First-principles data

crystal & symmetry & system & measured & method & remark & result \\
\hline
Ca4PdPt3In2 & P1 & - & - & PET-OMAD-S (machine-learned potential) & - & atomic volume 22 Å³/atom \\
RbK₂NbO₄ (rubidium potassium niobium oxide) & I4̄2m & (1 0 0) face, t_film = 14.8 Å & - & HISS & - & theoretical lowest direct bandgap 4.974 eV \\
Ca$_3$MnGa$_3$Ge$_2$ & P$\bar{6}$2m & (10$\bar{1}$0)-oriented surface, t$_{film}$ = 18.1 Å & - & hybrid DFT (HSE06) & - & magnetic moment per atom 0.5 μB per atom \\
ordered Cs$_{0.5}$Rb$_{0.5}$PbBi & Imm2 & - & - & hybrid DFT (HSE06) & - & atomic volume 44 Å³/atom \\
YAl & Cmcm & (001)-oriented surface, t$_{film}$ = 4.4 Å & - & DFT (PBEsol) & - & E$_{surf}$ 1.3 J/m² \\
Tl$_5$Te$_2$Br & I4/mcm & neutral Tl monovacancy (6-fold site), 32-atom supercell & - & DFT (r2SCAN) & - & theoretical largest eigenvalue gap in the neighborhood of the Fermi level 0.667 eV; theoretical occupied-unoccupied gap 0.000 eV \\
MgZn3SSe3 & Cm & - & - & MS1 & - & theoretical band gap 2.1 eV \\
ordered In$_{0.5}$Ga$_{0.5}$Te & I4/mcm & (101)-oriented surface, t$_{film}$ = 10.4 Å & - & hybrid DFT (HSE06) & - & ionization potential 4.4 eV \\
monoclinic ZrO2 & P21/c & V substituting for Zr, 1 in 8 & undoped ZrO2 (P21/c): band gap 5.5 eV & DD-PBE0 & - & theoretical largest eigenvalue gap in the neighborhood of the Fermi level 3.519 eV; theoretical occupied-unoccupied gap 3.519 eV; total spin magnetic moment of the cell 1 Bohr magnetons \\
Sr$_4$Mg$_2$In$_6$Al$_7$Cd & C2 & closely spaced dopants & - & r2SCAN+rVV10 & - & D(E) averaged from about 0.4 eV below to about 0.4 eV above E$_F$ 0.256 states/eV per atom \\
Pd$_3$Cu$_3$Sn$_2$ & Pmm2 & neutral antisite Pd on the Cu sublattice (site 1 of 2), 32-atom supercell & - & DFT (PBEsol) & - & D(E) averaged from about 0.4 eV below to about 0.4 eV above E$_F$ 0.369 states/eV per atom \\
TiMoN & I4$_1$md & - & - & DFT (PBEsol) & - & enthalpy of formation -1.0 eV atom⁻¹ \\
Pt$_3$S$_2$Se$_2$Te$_2$ & P3m1 & - & - & rVV10 & - & D(E) averaged from about 0.4 eV below to about 0.4 eV above E$_F$ 0.363 states/eV per atom \\
MgSc2B6 & P6/mmm & (10-10) surface, 4.7 Å film & - & WC & - & D(E) averaged from about 0.2 eV below to about 0.2 eV above E$_F$ 0.465 states/eV per atom \\
CaPt$_4$Au$_8$ & C2/m & Ag-on-Au substitution (next to 6 Au and 4 Pt), substitution level 1/16 & - & DFT (r2SCAN) & - & lattice parameter a 10.80 Å; lattice parameter b 9.268 Å; lattice constant c 5.580 Å; mean distance between the dopant and its 10 nearest neighbours 2.855 Å; lattice volume change on a per-atom basis -0.020 % \\
VSn$_3$SSe$_7$ & Pm & sheet, 1L & - & HSE06+D3(BJ) & doubtful: this k-mesh is coarse for a metal & ionization potential 6.3 eV \\
Pt$_6$PdSn & P4/mmm & neutral Pt monovacancy (next to 4 Pd and 8 Pt), 32-atom supercell & - & OFR2 & - & D(E) averaged from about 0.4 eV below to about 0.4 eV above E$_F$ 1.038 states/eV per atom \\
TaWN & P31m & neutral N monovacancy (site 2 of 2), 27-atom supercell & - & optB88-vdW & - & D(E) averaged from about 0.4 eV below to about 0.4 eV above E$_F$ 0.532 states/eV per atom \\
MoRh2 & Pnma & - & - & DFT (r2SCAN) & - & D(E) averaged from about 0.4 eV below to about 0.4 eV above E$_F$ 0.649 states/eV per atom \\
Ta$_2$NbFe$_8$Ga & P3m1 & neutral Ta monovacancy (next to 12 Fe, 1 Ga and 3 Nb), 36-atom supercell & - & DFT (PBEsol) & doubtful & average outward movement of the atoms coordinating the defect site -0.044 Å; maximum host-atom displacement Δr$_{max}$ 0.265 Å \\
LuF$_3$ & Pm$\bar{3}$m & neutral F monovacancy, 32-atom supercell & - & hybrid DFT (HSE06) & doubtful: the result may have an error that comes from the set-up or the analysis & largest atomic spin magnetic moment 0.043 Bohr magnetons \\
YAu$_2$Ga$_2$ & I4/mmm & neutral Au interstitial, 25-atom supercell & - & DFT (r2SCAN) & - & D(E) averaged from about 0.4 eV below to about 0.4 eV above E$_F$ 0.365 states/eV per atom \\
Mo$_2$C & - & (11-20) film, ~10 Å thick, outermost Mo replaced by Cr & - & DFT (PBEsol) & - & ⟨d$_{NN}$⟩ 2.034 Å; distance between the outermost atomic planes 8.800 Å; substituent–host NN distance in the slab 1.931 Å \\
ordered Sn$_{0.25}$Ge$_{0.25}$Si$_{0.5}$O$_2$ & P$\bar{4}$ & neutral O monovacancy (next to 1 Si), supercell size: 24 atoms, reference: pure elements & - & r2SCAN+D3(BJ)-ATM & - & formation enthalpy 3.5 eV \\